Calculated properties

r²SCAN run on FePt5Ni6 (Immm) finished: average volume per atom = 12.9 A^3/atom
r²SCAN run on Mg2LaPt (Cmcm) finished: average volume per atom = 23.5 A^3/atom
PBEsol run on Ba2MgZnGe2 (C2/m) finished: average volume per atom = 28.2 A^3/atom
r²SCAN run on sodium yttrium chloride (R-3) finished: average volume per atom = 26.4 A^3/atom; vs experiment: Na3YCl6 (P21/c): volume = 25.23 Å³/atom (293 K, diffraction)
r2SCAN+D3(BJ)-ATM run on HfZr2Ag (P4/mmm) finished: average volume per atom = 21.2 A^3/atom
SevenNet-0 (machine-learned potential) run on Zr5NiPt2 (P-4m2) finished: average volume per atom = 18.8 A^3/atom
HSE06 run on CaRh3Ge2 (P6/mmm) finished: average volume per atom = 17.0 A^3/atom
PBEsol run on Zr4Zn3Al (P4/mmm) finished: average volume per atom = 18.0 A^3/atom